Computed values

tetragonal O4SrW | GGA-PBEsol | bulk modulus 71 GPa [measured: bulk modulus 63 GPa (scheelite, powder, ADXRD in diamond-anvil cell)]
BaCeI6 (space group P-31c, #163) | r2SCAN+rVV10 | bulk modulus 14 GPa
AgS2Y4 (space group R-3m, #166) | r²SCAN | bulk modulus 70 GPa
Pd7Se2 (space group P21/c, #14) | GGA-PBEsol | bulk modulus 165 GPa